Calculated properties

With DFT (PBE), we obtain for InCu2BiSb2 (R3m) a volume of 24.3 Å³/atom.
Calculations on TaNi2 (I4/mmm) with EAM (force field) (remark: doubtful: it relaxed to a cell whose proportions differ from the given one's by over 8%) yield a volume of 12.7 Å³/atom. In experiments on it, the volume is 13.11 Å³/atom (diffraction).
Calculations on orthorhombic SnTiO$_3$ (Amm2) with DFT (PBEsol) yield a volume of 12.4 Å³/atom.
Calculations on Be2SnSiN4 (I-4) with SevenNet-0+D3(BJ) (machine-learned potential) yield a volume of 9.6 Å³/atom.
Calculations on ScInAl2N4 (P3m1) with PET-OMAD-S (machine-learned potential) yield a volume of 12.6 Å³/atom.
Calculations on rhombohedral ordered Ga$_{0.4}$Al$_{0.6}$Sb$_{0.4}$As$_{0.6}$ (R3m) with PET-MAD-S 1.6 (machine-learned potential) yield a volume of 25.3 Å³/atom.
With SevenNet-0 (machine-learned potential), we obtain for rhombohedral MnCoO$_3$ (R$\bar{3}$) a volume of 10.0 Å³/atom.
With DFT-LDA, we obtain for tetragonal Mn$_6$AgZnN$_2$ (P4/mmm) a volume of 10.5 Å³/atom.
Calculations on monoclinic GeCO$_4$ (C2) (P = 5 GPa) with PET-MAD-S 1.6 (machine-learned potential) yield a volume of 12.0 Å³/atom.
With DFT (PBE), we obtain for TiSb (P63/mmc) (started as wurtzite) a volume of 27.0 Å³/atom. Measurements on TiSb (P63/mmc) find a volume of 22.91 Å³/atom (diffraction).
Calculations on monoclinic GeSi$_2$N$_4$ (Pm) (-2.4% (100) biaxial strain) with DFT (PBE) yield a volume of 11.1 Å³/atom.
With AM05, we obtain for rhombohedral ordered In$_{0.2}$Al$_{0.8}$As$_{0.2}$Sb$_{0.8}$ (R3m) a volume of 29.4 Å³/atom.